DFT results

Formula; Space group; System; experiment; Theory; Remark; Highest-frequency Γ mode without LO–TO splitting [cm-1]
rutile tin dioxide; -; +0.8% uniaxial strain along [110]; unstrained SnO2 (rutile, P42/mnm): highest zone-centre phonon = 779.2 cm⁻¹ (powder, Raman); r2SCAN; without LO-TO splitting; 756
hcp aluminum; -; -; -; PBEsol; without LO-TO splitting; 319
ordered In₀.₈Ga₀.₂As₀.₈Sb₀.₂; I4̄m2, tetragonal; +1.5% biaxial strain in the (001) plane; -; PET-OMAD-S (machine-learned potential); without LO-TO splitting; 225
NiPtPd₈Bi₂; C2/m, monoclinic; at 6 GPa; -; PBEsol; without LO-TO splitting; 220